First-principles data

| Formula | Symmetry | System | Functional | Remark | Result | experimental value |
|---|---|---|---|---|---|---|
| YRh<sub>2</sub>P<sub>2</sub> | P4/nmm | - | SevenNet-l3i5 (machine-learned potential) | - | B<sub>0</sub> 159 GPa | - |
| Al4GaN5 | I-4 | - | PBEsol+D3 | - | E<sub>form</sub> -1.51 eV/atom | - |
| HgSnSe | R3m | - | DFT (r2SCAN) | - | cell volume per atom 37.8 Å³ per atom | - |
| Rb2SnH5F | I4mm | +0.75% uniaxial strain along [100] | DD-r2SCANH | - | strong-absorption edge at α = 10 × 10⁴ cm⁻¹ 7.000 eV; 589 nm reflectivity 5.365 %; RI at 589 nm 1.603; imaginary refractive index (589 nm) 0.000; RI at 193 nm 1.911; imaginary refractive index (193 nm) 0.064 | - |
| Hf<sub>5</sub>Zr<sub>3</sub>Pt<sub>2</sub>Cu<sub>2</sub> | Cm | under 1.5 GPa pressure | PET-MAD-S 1.6 (machine-learned potential) | - | cell volume per atom 19.0 Å³ per atom | - |
| Au<sub>4</sub>In<sub>3</sub>Sb | P2/c | - | DFT (r2SCAN) | - | density ρ 11.76 g/cm³; mean nearest-neighbour distance 2.801 Å; a-axis length 6.783 Å; length of lattice vector b 8.617 Å; lattice constant c 6.734 Å; lattice angle β of the conventional cell 115.9 degrees | - |
| Na<sub>4</sub>TeO<sub>5</sub> | I4 | - | DFT (r2SCAN) | - | density ρ 3.935 g/cm³; mean nearest-neighbour distance 2.059 Å; a-axis length 7.235 Å; lattice constant c 4.830 Å; average nearest-neighbor distance at the 6-coordinate Na site 2.424 Å | - |
| keatite (silicon dioxide) | - | uniaxial strain ε = -0.75% along [001] | DFT (PBEsol) | - | a-axis length 7.545 Å; lattice constant c 9.025 Å; density ρ 2.330 g/cm³; mean nearest-neighbour distance 1.615 Å; smallest first-neighbour distance of oxygen 1.612 Å; maximum distance from O to its first-shell neighbors 1.622 Å | unstrained SiO2 (keatite, tetragonal, P41212): a = 7.456, c = 8.604 Å; unstrained SiO2 (α): density = 2.6 g/cm³ |
| Hf2CN | Pmm2 | - | DFT-LDA | - | electronic density of states near the Fermi level (within about 0.4 eV) 0.204 states/eV per atom | - |
| Sc2PdAg | Fm-3m | - | WC | - | electronic density of states near the Fermi level (within about 0.2 eV) 0.812 states/eV per atom; mean carrier speed at the Fermi energy 4.616 10⁵ m/s; shear modulus (VRH average) 34.93 GPa; E<sub>Hill</sub> 94.99 GPa; elastic tensor component C<sub>11</sub> 144.7 GPa; elastic tensor component C<sub>12</sub> 96.75 GPa | - |
| Ca2In | Cmcm | at 4.5 GPa | hybrid DFT (HSE06) | - | theoretical energy gap 0.00 eV | - |
| Pt<sub>2</sub>PSb<sub>2</sub>Cl | P2<sub>1</sub> | with the lattice vectors of Pd<sub>2</sub>PSb<sub>2</sub>Cl | DFT (r2SCAN) | - | electronic density of states near the Fermi level (within about 0.4 eV) 0.209 states/eV per atom | - |
| AuAlO<sub>2</sub> | Pna2<sub>1</sub> | - | DFT (r2SCAN) | - | electron effective mass m* 0.98 m0 | - |
| Y3CuO | P4/mbm | - | hybrid DFT (HSE06) | doubtful: it includes the strain energy of another functional's geometry | E<sub>form</sub> -1.23 eV/atom | - |
| ZrCd<sub>2</sub>Sb | I-4m2 | with the lattice vectors of ZrZn<sub>2</sub>Sb | HSEsol | - | electronic density of states near the Fermi level (within about 0.2 eV) 0.280 states/eV per atom; mean carrier speed at the Fermi energy 6.304 10⁵ m/s | - |
| CuSbTe | Pmn2<sub>1</sub> | - | r2SCAN+D3(BJ) | - | theoretical energy gap 0.00 eV | - |
| Mg<sub>2</sub>Hf<sub>2</sub>Pt<sub>4</sub>SbAs<sub>3</sub> | C2 | under biaxial strain of -0.8% in the (001) plane | optPBE-vdW | - | strain-induced change in total energy 1.285 meV per atom; half-trace of the in-plane stress tensor (compression negative) -1.272 GPa | - |
| Hg6ZnCd5Se4Te8 | Fmm2 | +1.2% shear strain between [100] and [010] | hybrid DFT (HSE06) | - | theoretical E<sub>g</sub>^dir 0.497 eV | - |
| Bi2MgSn | P4/mmm, No. 123 | - | hybrid DFT (HSE06) | doubtful: it includes the strain energy of another functional's geometry | E<sub>form</sub> 0.03 eV/atom | - |
| AlTiO3 | Pnma | -1.5% [010] uniaxial strain | DFT (r2SCAN) | - | net spin moment 0.20 Bohr magnetons per atom | - |
| Ga5AlN6 | Pmm2 | - | PET-OMat-S (machine-learned potential) | - | elastic Debye temperature θ<sub>D</sub> 651.0 K | - |
| Co<sub>5</sub>SnAs<sub>2</sub> | Immm | - | MACE-MPA-0 (machine-learned potential) | - | lowest q = 0 optical phonon frequency ν<sub>opt</sub> (minus sign if imaginary) 51.50 cm⁻¹ | - |
| magnesium tetraboride | Pnma | under biaxial strain of +2.4% in the (001) plane | hybrid DFT (HSE06) | - | a-axis length 5.581 Å; length of lattice vector b 4.478 Å; lattice constant c 7.282 Å; density ρ 2.465 g/cm³; mean nearest-neighbour distance 1.855 Å; smallest first-neighbour distance of magnesium 2.352 Å | MgB4 (Pnma): a = 5.464, b = 4.428, c = 7.472 Å (diffraction, on the paper's own axes); unstrained MgB4 (Pnma): density = 2.495 g/cm³ (pycnometry) |
| C<sub>11</sub>H<sub>7</sub>AuIN | P-1 | under 4 GPa pressure | rVV10 | doubtful: the cell isn't fully relaxed; without LO-TO splitting | top zone-centre optical mode 3164 cm⁻¹ | - |